Computed values

Sn2ZrS4Te2 in No. 164 | vdW-DF3-opt2 | density of states within about 0.2 eV of the Fermi level: 0.391 states/eV per atom
Ba2TiSnO6 in P4/mmm, P4/mmm order with 33% unlike pairs | GGA-PBEsol | calculated band gap: 1.86 eV
zirconium oxide Zr3O in No. 182 | r²SCAN | lattice constant a: 5.652 Å | lattice constant c: 5.197 Å | density: 6.691 g/cm³ | mean distance to the nearest neighbour: 2.274 Å | shortest distance from Zr to its first shell of neighbours: 2.274 Å | longest distance from Zr to its first shell of neighbours: 2.274 Å [measured: Zr3O (P6322): a = 5.617, c = 5.185 Å (powder, doped, neutron diffraction)]
AuTl in Pnma | r2SCAN+SOC | volume: 23.4 Å³ per atom
W3VS6Se2 in No. 156, at 2 GPa | DFT-LDA | net magnetic moment: 0.05 μB per atom
LaOsAl4 intermetallic in No. 51, -1.2% biaxial strain in the (010) plane | BEEF-vdW | density of states within about 0.4 eV of the Fermi level: 0.423 states/eV per atom | mean in-plane stress, positive in tension: -2.053 GPa
MnPd3Zn4 in P4/mmm | GGA-PBEsol | volume: 13.5 Å³ per atom
TiB in Pnma, +4.5% uniaxial strain along [100] | SevenNet-l3i5 (machine-learned potential) | energy relative to the unstrained cell: 17.59 meV/atom | uniaxial stress, positive in tension: 11.66 GPa
zirconium titanium carbide ZrTi2C3 in No. 71, +2.4% shear strain between [100] and [001] | MS2 | density of states within about 0.2 eV of the Fermi level: 0.138 states/eV per atom
RbAg3I6 in Cmmm, at 6 GPa | r²SCAN | change in volume: -18.13 %
hafnium tantalum platinum sulfide HfTa2Pt2S10 in No. 12, +3% biaxial strain in the (001) plane | r2SCAN+D3(BJ) | volume: 20.6 Å³ per atom
Fe2PdCo6 intermetallic in No. 12 | SevenNet-0 (machine-learned potential) | lowest optical phonon at the zone centre (negative if imaginary): 81.11 cm⁻¹